Computed values

gallium(II) sulfide (GaS) (space group R-3m) / HSE06+D3(BJ) / theoretical band gap: 2.42 eV [experiment: GaS (3-layer polytype, R-3m): band gap 2.55 eV (film, room-temperature photoluminescence)]
Ta₃HfC₄ (space group Pmmm) / PET-MAD-S 1.6 (machine-learned potential) / bulk modulus B: 249 GPa
chalcopyrite CuBS₂, +1.5% biaxial strain in the (100) plane / WC / theoretical E_g^dir: 1.738 eV [experiment: CuBS2 (I-42d): optical gap 3.61 eV (at an unstated temperature, by diffuse reflectance, on a powder)]
Sr₂YScPt₄Zn₂ (space group C222) / PET-OMat-S (machine-learned potential) / heat of formation: -0.87 eV per atom
BeMg2O3 (space group Imm2) / HSE06 / theoretical E_g^dir: 5.842 eV
InBr₂I (space group C2/m) / HSE06 / theoretical E_g^dir: 2.111 eV
gold difluoride (AuF₂) (space group Cmce), +2% uniaxial strain along [001] / r²SCAN+D3(BJ) / density of states within about 0.2 eV of the Fermi energy: 0.445 states/eV per atom / energy difference ΔE with respect to the unstrained lattice: 0.361 meV atom⁻¹ / σ_uniaxial (tensile > 0): 0.398 GPa
Ti₄NbCo₃ (space group P4/mmm) / PBEsol+SOC / density of states within about 0.2 eV of the Fermi energy: 1.046 states/eV per atom / largest on-site spin moment: 0.908 μB / largest orbital moment magnitude on any atom: 0.033 μB
lead metatantalate (PbTa₂O₆) (space group P4/mmm) / r²SCAN+rVV10 (remark: doubtful) / CBM effective mass: 0.47 m_e
SrPb₃O₄ (space group I4mm) / r²SCAN / lowest optical-branch frequency at the BZ center (negative for an imaginary mode): 58.00 cm^-1
Cd₂AsI (space group I-42d), at 2 GPa / GGA-PBEsol / cell volume per atom: 31.2 Å3/atom
NaCuHgSiSSe3 (space group P1) / GGA-PBEsol (remark: doubtful) / harmonic mean of the directional hole effective masses: 1.189 m_e
Au₃PS₄ (space group I-42m) / PET-OMAD-S (machine-learned potential) / cell volume per atom: 20.4 Å3/atom
RhCuAl₆ (space group P4/mmm) / MACE-MPA-0 (machine-learned potential) / c44: 32.59 GPa / polycrystalline Poisson's ratio ν (Hill average): 0.363 / longitudinal acoustic velocity (polycrystalline average): 5.913 km/s / aggregate shear-wave velocity V_S: 2.744 km/s / Debye temperature from elastic constants: 376.9 K
La₃Cu (space group P4/mmm) / r²SCAN+D4 / density of states within about 0.2 eV of the Fermi energy: 1.331 states/eV per atom / mean carrier speed at the Fermi energy: 3.336 10⁵ m/s
Sn₃PbS₃Se (space group Cm) / r²SCAN (remark: doubtful: the gap is so narrow that the bands may be inverted) / CBM effective mass: 0.24 m_e